SbOCl (P21/c): theory against experiment

Formation energy. Calculations give -1.289 eV/atom with r2SCAN and -1.339 eV/atom with r2SCAN+rVV10. Experiment gives -374 kJ/mol, or -1.292 eV per atom (formation enthalpy), -374 kJ/mol, or -1.29 eV/atom (formation enthalpy, 298.15 K), -380 kJ/mol, or -1.31 eV/atom (formation enthalpy, monoclinic, 298 K) and -379.9 kJ/mol, or -1.312 eV/atom (formation enthalpy, 298 K).

Volume. Calculations give 22.99 Å³/atom with r2SCAN and 21.8 Å³/atom with r2SCAN+rVV10. In the lab it is 22.66 Å³/atom (diffraction).

Density. Calculations give 4.17 g/cm³ with r2SCAN and 4.4 g/cm³ with r2SCAN+rVV10. Measurements give 4.36 g/cm³ (single crystal, X-ray density from cell, X-ray diffraction).